First-principles data

With DFT (PBE), we obtain for Fe₃Ni₂ (Immm) a DOS near EF (about ±0.2 eV) of 0.860 states/eV per atom, a spin polarization around the Fermi energy of -55.29 % and a largest atomic spin magnetic moment of 2.639 μ_B. Measurements on Fe0.6Ni0.4 (alloy, Fm-3m) find an ordered moment of 2.44 μB (polycrystal, for Fe, 298 K, disordered, neutron scattering). Calculations on GaMn₃N (Pm-3m) (spins ferromagnetic) with SCAN yield a magnetic moment of 1.7 μB per atom. With DFT (r2SCAN), we obtain for AgAlMn₂ (P4/mmm) (spins ferromagnetic) a magnetic moment of 1.6 μB per atom. Calculations on BaSrPt2O6 (P-6m2) with LAK yield an electron effective mass of 0.90 m₀. With TPSS, we obtain for C₂GeSi₃ (P3m1) a DOS near EF (about ±0.4 eV) of 0.221 states/eV per atom. With DFT (PBEsol), we obtain for NiSi₂ (Fm-3m) (-1.5% uniaxial strain along [110]) a volume per atom of 13 Å^3/atom. Measurements on unstrained NiSi2 (Fm-3m) find a volume of 13.17 Å³/atom (diffraction). With GW (G0W0@PBE), we obtain for Al2PAs (Pmn21) (+1.6% biaxial strain in the (001) plane, other dimensions held) a theoretical band gap of 2.4 eV. Calculations on B3 AlAs with DFT (LDA) yield an average high-frequency dielectric constant of 9.545, a zero-frequency electronic refractive index (directional average) of 3.090 and a double refraction (ne − no) of 0.000. In the lab, it shows an electronic permittivity of 8.16 and a refractive index of 3.178 (zincblende, 300 K). Calculations on Br₄CuNaRb (I-4m2) with revPBE (remark: doubtful: the smearing may have much effect on the result) yield a magnetic moment of 0.0 μB per atom. With DFT (PBEsol), we obtain for MoN (I4/mmm) a DOS near EF (about ±0.2 eV) of 0.470 states/eV per atom. Calculations on AgC₂ZnZr (I-4m2) (-0.8% biaxial strain in the (001) plane) with revPBE yield a DOS near EF (about ±0.2 eV) of 0.439 states/eV per atom, an E(ε) − E(0) of 1.600 meV per atom and an average in-plane normal stress (+ tensile, − compressive) of -1.509 GPa. Calculations on AgFe₆O₁₂V (P-1) with PBE+U yield a magnetic moment of 0.0 μB per atom. With HSE06@PBE, we obtain for Ba₂BiO₆Ta (R-3) a theoretical band gap of 3.8 eV. Experimentally, Ba2BiO6Ta (R-3) has a band gap of 3.2 eV (film, 40 nm, optical absorption). With DFT (PBEsol), we obtain for FeLaO₆SrTi (F-43m) (on the lattice of BaLaFeTiO6) a theoretical band gap of 0.0 eV. Calculations on awaruite (FeNi₃) (-4.5% biaxial strain in the (001) plane, other dimensions held) with DFT (LDA) yield a magnetic moment of 1.1 μB per atom. As measured, unstrained Fe0.25Ni0.75 (Pm-3m) has a saturation moment per atom of 1.22 μB (single crystal, 300 K, atomically ordered, volume magnetization). Calculations on LaO₁₂Sb₅ (R-3m) (-1.2% biaxial strain in the (0001) plane) with revPBE yield an electron effective mass of 1.03 m₀. Calculations on O₆PbSc₂Zr (P4/mmm) with DFT (PBEsol) yield an electron effective mass of 0.42 m₀. Calculations on PbSiO3 (Cmcm) with PBE+D3(BJ) yield a wavenumber of the lowest-lying optical phonon at the Brillouin zone centre (negative if imaginary) of 47.95 1/cm. With DFT (PBE), we obtain for ScSbGa4Al2N8 (I-4m2) a DOS near EF (about ±0.4 eV) of 0.148 states/eV per atom. Calculations on Sr2HfGeO6 (Fm-3m) with DFT (PBEsol) yield an electron effective mass of 0.38 m₀. Calculations on Hf2TaNbN4 (P3m1) (P3m1 order with 10% unlike pairs) with DFT (r2SCAN) yield a volume per atom of 11 Å^3/atom. With DFT (r2SCAN), we obtain for InN₃ScY (P3m1) (+1.5% biaxial strain in the (0001) plane) an average high-frequency dielectric constant of 8.380. Calculations on Ag₄O₄PbSr (C2) with DFT (PBE) yield a minimum first-shell distance around Ag of 2.079 Å and a longest Ag bond length in the first coordination shell of 2.105 Å. Calculations on S₂W (P6₃/mmc) (+2% biaxial strain in the (0001) plane) with CHGNet 0.3.0+D3(BJ) (machine-learned potential) yield an E(ε) − E(0) of 9.473 meV per atom and an average in-plane normal stress (+ tensile, − compressive) of 3.963 GPa. With PBE+D3(BJ), we obtain for As4S3Te3 (C2/m) (on the lattice of Sb4S3Te3) a theoretical band gap of 0.0 eV. With DFT (PBE), we obtain for β′-AgZn (Pm-3m) a volume per atom of 16 Å^3/atom. Measurements on AgZn (Pm-3m) find a volume of 15.72 Å³/atom (diffraction). With DFT (PBE), we obtain for HfS₄Sn (Cmmm) a density of 5.035 g/cm3, a mean nearest-neighbour (NN) spacing of 2.523 Å, a length of lattice vector a of 8.558 Å, a length of lattice vector b of 8.712 Å, a unit-cell edge length c of 3.763 Å and a ⟨d⟩ from the S site to its 3 NNs of 2.561 Å. With DFT (PBEsol), we obtain for Si₃Sn (Fmm2) (+5.4% shear strain between [100] and [001]) (remark: without LO-TO splitting) an ω_max(Γ) of 470 1/cm. With DFT (PBEsol), we obtain for BeCd₃S₂Se₂ (P3m1) (+1% biaxial strain in the (11-20) plane, other dimensions held) a mean nearest-neighbour (NN) spacing of 2.420 Å, a minimum first-shell distance around S of 2.084 Å and a longest S bond length in the first coordination shell of 2.528 Å. Calculations on epsilon-FeSi (P2₁3) (at 6 GPa) with MACE-MPA-0 (machine-learned potential) (remark: without LO-TO splitting) yield an ω_max(Γ) of 413 1/cm. Experimentally, FeSi (cubic, P213) at ambient pressure has a highest zone-centre phonon of 466 cm⁻¹ (single crystal, 20 K, infrared reflectivity with Kramers-Kronig analysis). With PBE+U, we obtain for Ba2EuGa2Al3 (P63/mmc) a volume per atom of 28 Å^3/atom. Calculations on CNNbTa (P6₃mc) (+1.6% biaxial strain in the (0001) plane) with DFT (PBEsol) yield a volume per atom of 11 Å^3/atom.